Zr2CoRh (P4/mmm) was studied in DFT-PBEsol, where its compression modulus equals 172 GPa. Within DFT (LDA), Ti2Pt2PbSi (P-4m2) is found to have a calculated lowest direct bandgap of 0.789 eV. LiBr2 (P-1) was studied in DFT-PBEsol, where its ρ_calc equals 3.337 g/cm^3, its average nearest-neighbor distance equals 2.492 Å, its length of lattice vector a equals 4.325 Å, its lattice constant b equals 4.479 Å, its c-axis lattice parameter equals 9.896 Å and its mean radius of the first coordination shell around the bromine site equals 2.638 Å. AlZrZnSn (Pmmm) was studied in HSEsol, where its calculated electronic band gap equals 0.00 eV. InB3P2Sb2 (P-4m2) was studied in PET-OMat-S (machine-learned potential), where its formation enthalpy equals 0.23 eV per atom. CsRbAu2O4 (Amm2) (at 2 GPa) was studied in DFT-PBEsol (remark: without LO-TO splitting), where its highest optical phonon frequency at Γ equals 611 1/cm. Within hybrid DFT (HSE06), Sc2ZrN3 (I4/mmm) is found to have a calculated electronic band gap of 0.00 eV. Within DFT-PBEsol, Mn3AgN (P-4m2) is found to have a volume per atom of 11.5 Å3/atom. As measured, Mn3AgN (Pm-3m) has a volume of 12.99 Å³/atom (diffraction). Within DFT (r2SCAN), Zn4OTe3 (P-43m) (-1.5% biaxial strain parallel to (001)) is found to have a calculated electronic band gap of 0.00 eV. Within PBEsol+D3(BJ), vacancy-ordered double perovskite cesium hexabromotellurate(IV) (Fm-3m) is found to have a m_e* of 0.29 mₑ. SrCa2O3 (P-3m1) (at 2 GPa) was studied in PET-OMat-S (machine-learned potential), where its volume per atom equals 15.0 Å3/atom. Within WC, CsRb2TlCl6 (R3) is found to have an arithmetic mean of the Voigt and Reuss shear moduli of 4.54 GPa, a VRH Young's modulus of 12.59 GPa, a C44 of 4.39 GPa, a polycrystalline shear wave velocity of 1.152 km/s and a Debye temperature (elastic) of 118.5 K. CoNiAg4 (P4/mmm) (constrained to the CoNiCu4 lattice) was studied in MACE-MPA-0 (machine-learned potential) (remark: without LO-TO splitting), where its highest optical phonon frequency at Γ equals 373 1/cm. Rb6OTe2 (P-3m1) was studied in hybrid DFT (HSE06) (remark: doubtful: it includes the strain energy of another functional's geometry), where its formation enthalpy equals -1.05 eV per atom. anatase hafnium(IV) oxide (ε_[001] = +2%, uniaxial) was studied in DFT (LDA), where its calculated lowest direct bandgap equals 4.583 eV. In the lab, unstrained HfO2 (monoclinic, P21/c) shows a smallest direct gap of 5.61 eV (powder, 300 K, diffuse reflectance). RbSnP (R3m) was studied in DD-RSH-CAM, where its calculated electronic band gap equals 1.25 eV. LiMoOsAl (F-43m) was studied in DFT (r2SCAN), where its volume per atom equals 13.8 Å3/atom. ordered Ga0.25Al0.75Bi (P-4m2) was studied in hybrid DFT (HSE06), where its calculated electronic band gap equals 0.00 eV. V3Mo3Sn2 (R32) was studied in hybrid DFT (HSE06), where its formation enthalpy equals -0.13 eV per atom. Ti2VSi3 (Amm2) (at 12 GPa) was studied in DFT (r2SCAN), where its length of lattice vector a equals 3.505 Å, its lattice constant b equals 3.667 Å, its c-axis lattice parameter equals 12.09 Å, its ρ_calc equals 4.935 g/cm^3, its average nearest-neighbor distance equals 2.539 Å and its minimum first-shell distance around Ti equals 2.536 Å. ZrSn2S4Se2 (Cm) was studied in PET-OMat-S+D3(BJ) (machine-learned potential), where its arithmetic mean of the Voigt and Reuss shear moduli equals 17.36 GPa, its VRH Young's modulus equals 43.86 GPa and its Hill-averaged Poisson ratio equals 0.263. Within hybrid DFT (HSE06), Al2CO (R-3m) is found to have a calculated electronic band gap of 1.76 eV. ZrCuAg2 (I-4m2) was studied in DFT (r2SCAN), where its volume per atom equals 17.0 Å3/atom. MgCd2S2Te (P3m1) (+3% biaxial strain parallel to (0001)) was studied in DFT-PBEsol, where its lowest Γ-point phonon frequency excluding acoustic modes (imaginary reported as negative) equals 30.92 1/cm. Pd3Ag (Pmm2) was studied in PET-OMAD-S (machine-learned potential), where its formation enthalpy equals 0.01 eV per atom. Nb2FePtSn2 (I-42d) was studied in hybrid DFT (HSE06), where its calculated lowest direct bandgap equals 1.268 eV. Within DFT-PBEsol, K2Cd2OSe2 (C2/m) is found to have a volume per atom of 24.8 Å3/atom. InAl3P2As2 (Cm) was studied in hybrid DFT (HSE06), where its calculated lowest direct bandgap equals 2.526 eV. Au2Ag8InSb (C2/m) (at 10 GPa) was studied in DFT-PBEsol (remark: without LO-TO splitting), where its highest optical phonon frequency at Γ equals 196 1/cm. Within optB88-vdW, ordered W0.5Mo0.5Se2 (Cm) (at 6 GPa) is found to have a volume per atom of 19.5 Å3/atom. Ba2As (I4/mmm) was studied in MACE-MPA-0 (machine-learned potential) (remark: without LO-TO splitting), where its highest optical phonon frequency at Γ equals 117 1/cm. CaAl2Te4 (P4/nbm) (-0.5% biaxial strain parallel to (001)) was studied in DFT-PBEsol, where its lowest Γ-point phonon frequency excluding acoustic modes (imaginary reported as negative) equals 51.75 1/cm.